First-principles data

When β-Si3N4 (space group No. 176) (biaxially strained by +2% in the (0001) plane) is calculated with GFN1-xTB (tight binding), the calculated minimum direct band gap is 4.726 eV. Measurements on unstrained Si3N4 (Fd-3m) find a band gap of 4.85 eV (powder, soft X-ray emission and absorption).
When Sr2GeReO6 (space group No. 164) is calculated with HSE03 (remark: not the ground state), the largest atomic spin magnetic moment is 1.482 μB.
When Hf2TaTiO8 (space group No. 6) is calculated with HSE06, the net magnetic moment μ is 0.08 Bohr magnetons per atom.
We ran PET-OMat-S (machine-learned potential) on Fe2CoNi (space group No. 47) (biaxially strained by -2% in the (001) plane) and found that its V/N is 10.1 A^3/atom.